DFT results

Q: What does PBE give for NbPtSi2 [Pmmm]?
A: The volume per atom is 15 A^3/atom.

Task: estimate the PBE+U result for NaAlMnO4 [P6222].
Answer: volume per atom 16 A^3/atom

Task: estimate the SevenNet-l3i5 (machine-learned potential) result for trigonal In2CO [No. 156].
Answer: volume per atom 17 A^3/atom

Task: estimate the PBE result for hexagonal Gd2O3 [P-3m1].
Answer: volume per atom 14 A^3/atom
As measured, Gd2O3 (Ia-3) has a volume of 15.80 Å³/atom (293 K, diffraction).

Task: estimate the PET-OMat-S+D3(BJ) (machine-learned potential) result for wurtzite zinc telluride (-3% uniaxial deformation along [0001]).
Answer: volume per atom 28 A^3/atom
Experimentally, unstrained ZnTe (P63mc) has a volume of 27.59 Å³/atom (diffraction).

Task: estimate the LDA result for WMoS2Se2 [P-6m2] (-2% uniaxial strain along [1-100]).
Answer: volume per atom 18 A^3/atom

Q: What does PBEsol give for tausonite (strontium titanium trioxide) ((001) plane strained biaxially by +1.5%)?
A: The volume per atom is 12 A^3/atom.
In the lab, unstrained SrTiO3 (Pm-3m) shows a volume of 11.91 Å³/atom (diffraction).

Q: What does r2SCAN give for orthorhombic WTaN2 [No. 25] ((001) plane strained biaxially by +0.75%)?
A: The volume per atom is 11 A^3/atom.

Q: What does PET-OMat-S (machine-learned potential) give for rhombohedral zinc germanium dinitride (ZnGeN2) [No. 160] (P = 7.5 GPa)?
A: The volume per atom is 11 A^3/atom.
When ZnGeN2 (Pna21) at ambient pressure is measured, the volume is 11.40 Å³/atom (diffraction).

Task: estimate the LAK result for B1 strontium monosulfide.
Answer: volume per atom 28 A^3/atom
In experiments on it, the volume is 27.14 Å³/atom (diffraction).

Q: What does LDA give for hexagonal close-packed nickel?
A: The volume per atom is 10 A^3/atom.
As measured, Ni (Fm-3m) has a volume of 10.94 Å³/atom (diffraction).

Task: estimate the SevenNet-0 (machine-learned potential) result for orthorhombic ScBSb2 [No. 38].
Answer: volume per atom 22 A^3/atom